With r²SCAN, we obtain for a (111)-oriented surface of CrAu$_3$ (space group Pm$\bar{3}$m, no. 221) (film thickness 7.0 Å) a spin polarization around the Fermi energy of 30.69 % and a maximum site-projected spin moment of 4.068 μB. With GGA-PBE, we obtain for Ge substituting for Al (site 1 of 2) in ScInAl2O6 (space group R3) (1 in 8) a substitution energy of 5.53 eV. Experiment gives W0.5Mo0.5S2 (alloy, P63/mmc) a band gap of 1.4 eV (photoluminescence at ambient conditions). Calculations on ordered W$_{0.5}$Mo$_{0.5}$S$_2$ (space group Pmma, no. 51) with DFT-LDA yield a calculated band gap of 0.69 eV. With GGA-PBEsol, we obtain for the (110) surface of B2 HfCo (space group Pm-3m) (11.1 Å film) a calculated band gap of 0.00 eV. Calculations on PtCu5 (space group C2/m) with MACE-MPA-0 (machine-learned potential) yield a wavenumber of the lowest-lying optical phonon at the Brillouin zone centre (negative if imaginary) of 87.16 1/cm. Measurements on In2O3 (Ia-3) find an ionisation energy of 8.15 eV. Calculations on a (0001)-oriented surface of corundum-type indium(III) oxide (film thickness 9.7 Å) with r2SCAN+D4 yield an ionization potential of 6.54 eV. Calculations on a $\mathrm{Zn_{Ge}}$ center (site 2 of 2) in Mn$_3$Co$_3$Ge$_2$ (space group Amm2, no. 38) (with 12.5% zinc) with GGA-PBE yield an a-axis length of 4.151 angstrom, a b of 5.191 angstrom, a c of 8.759 angstrom, an avg. dopant–NN distance (12 neighbors) of 2.571 angstrom and a volume change per atom of 0.324 %. With PBE+D3(BJ), we obtain for ordered In$_{0.5}$Ga$_{0.5}$O (space group R3m, no. 160) a volume of 15.2 Å3/atom.